A sheet of NiO (+0.75% biaxial strain in its plane) was studied in HSE03 (remark: doubtful: the cells may be in different spin or electronic states, so their differences needn't come from the stated change), where its largest on-site spin moment equals 1.155 μB.

Experiment gives AgCrS2 (R3m) an ordered moment of 2.66 μB (for Cr, at 1.5 K, by neutron diffraction, on a powder). Within AM05, AgCrS2 in C2/m is found to have a largest on-site spin moment of 2.513 μB.

In the lab, unstrained NiTiO3 (R-3) shows an ordered moment of 2.25 μB (powder, for Ni, neutron diffraction). ilmenite NiTiO3 in R-3 (+1.2% uniaxial strain along [1-100]) was studied in GGA-PBE, where its largest on-site spin moment equals 1.528 μB, its energy difference ΔE with respect to the unstrained lattice equals 0.921 meV per atom and its uniaxial stress σ (positive in tension) equals 2.556 GPa.

Within GGA-PBE, La₂Fe₃Ge₅ in Ibam, No. 72 is found to have a largest on-site spin moment of 2.080 μB.